First-principles data

At the DFT (PBEsol) level, CsKCd2As2 (C2/m) shows a highest zone-centre vibration of the computed cell of 202.8 cm⁻¹.
At the r²SCAN+rVV10 level, Sn3SiO8 (Immm) shows a hole mass (harmonic mean over directions) of 1.392 m_e.
At the HSE06 hybrid DFT level, yttrium cobalt hydride (YCoH6) (#166) shows an energy of formation of -0.4 eV/atom.
At the r2SCAN meta-GGA level, Fe2Co4NiPtB4 (#38) shows an energy of formation of -0.2 eV/atom.
According to HSE06 hybrid DFT, the Zr-Ag-Al compound Zr2AgAl (#25) has a theoretical band gap of 0.0 eV.
According to HSE06 hybrid DFT, the Hf-Cd-Ag compound Hf6CdAg5 (#35) has an energy of formation of -0.1 eV/atom.
At the DFT-LDA level, rubidium strontium tin selenide (Rb2SrSn2Se4) (#12) shows a theoretical band gap of 0.7 eV.
According to MS1, high-pressure clinoenstatite (magnesium metasilicate) (#15) (-0.75% (001) biaxial strain) has an energy relative to the unstrained cell of 0.928 meV/atom and a mean in-plane stress, positive in tension of -1.609 GPa.
At the r²SCAN-L level, alpha′-Ag3In (#221) shows a volume of 19 Å³/atom. When it is measured, the volume is 17.79 Å³/atom (diffraction).
At the HSE12+SOC level, the Ti-Mo-Ni compound TiMoNi (#69) shows a theoretical band gap of 0.0 eV.
At the PET-OMat-S (machine-learned potential) level, the Mg-Pd-Ga compound Mg2PdGa3 (#25) shows a lowest optical phonon at the zone centre (negative if imaginary) of 34.08 cm⁻¹.
According to DFT (PBEsol), cubic rubidium tetrahydroborate (#216) has a volume of 13 Å³/atom.
At the PET-OMat-S (machine-learned potential) level, SrAg2S2 (I41/amd) shows an energy of formation of -0.9 eV/atom.
At the DFT (PBEsol) level, RuTeSe (Pmn21) (remark: doubtful) shows a mean electron mass of 0.74 m_e.
According to HSE06 hybrid DFT, BaCd3Sn2O8 (Pm) (remark: doubtful: it includes the strain energy of another functional's geometry) has an energy of formation of -1.5 eV/atom.
At the DFT (PBEsol) level, cesium calcium cadmium selenide (Cs2CaCd2Se4) (#12) (-2% (010) biaxial strain) shows a static permittivity of 11.
At the DFT (PBEsol) level, ordered Zn0.75Hg0.25S (#215) shows a volume of 21 Å³/atom.
According to HSE06 hybrid DFT, strontium ruthenium lead oxide (SrRuPb2O6) (#148) has a theoretical band gap of 0.0 eV.
At the DFT-LDA level, NbZr3C4 (Pmmm) (on the lattice of NbTi3C4) shows a density of states within about 0.2 eV of the Fermi level of 0.233 states/eV per atom.
According to PET-OMAD-S (machine-learned potential), In3As2N (#119) has an elastic constant C44 of 35.25 GPa, a Poisson's ratio (Hill average) of 0.323, a Vickers hardness (empirical estimate) of 4.314 GPa, a longitudinal speed of sound in a polycrystal of 4.259 km/s, a transverse speed of sound in a polycrystal of 2.177 km/s and an elastic Debye temperature of 254.1 K.
At the EV93 level, Si2Sb2TeSe5 (#1) shows a theoretical smallest direct gap of 0.842 eV.
At the r²SCANh level, magnesium gallium oxide (Mg3Ga2O6) (#160) ((0001) in-plane biaxial strain of -2.4%, no out-of-plane cell relaxation) shows a theoretical smallest direct gap of 4.628 eV.
According to SCAN, the Mg-Y-Cu compound MgYCu2 (#123) has a theoretical band gap of 0.0 eV.
At the HSE06 hybrid DFT level, zirconium nitride (Zr2N) (#141) ((001) in-plane biaxial strain of +4.5%, no out-of-plane cell relaxation) shows a theoretical band gap of 0.0 eV.